Simulation summary

crystal, symmetry, case, method, volume [Å³/atom], expt.
KCuS (potassium copper sulfide), "Pnma, orthorhombic", -, r2SCAN+rVV10, 28.6, -
Cs2AgNiF6, C2/m, -, r2SCAN+U, 17.2, -
orthoferrite YbFeO3, Pnma, -, r2SCAN+U, 11.0, volume = 11.01 Å³/atom (diffraction)
Ag3VO4 (silver vanadium oxide), "P-43n, cubic", -, r²SCAN, 14.2, "Ag3VO4 (C2/c): volume = 14.58 Å³/atom (100 K, diffraction)"
BaLu2S4 (barium lutetium sulfide), "Cmcm, orthorhombic", -, r2SCAN+rVV10, 24.3, "BaLu2S4 (Pnma): volume = 24.44 Å³/atom (293 K, diffraction)"
K2ZnGe3, P6/mmm, no spin, r²SCAN, 27.5, -
Y6NiI10 (yttrium nickel iodide), "P-1, triclinic", -, r2SCAN+rVV10, 36.2, "volume = 36.06 Å³/atom (293 K, diffraction)"
Lu2AgNbO6 (lutetium silver niobium oxide), "R3, rhombohedral", -, HSE, 13.2, -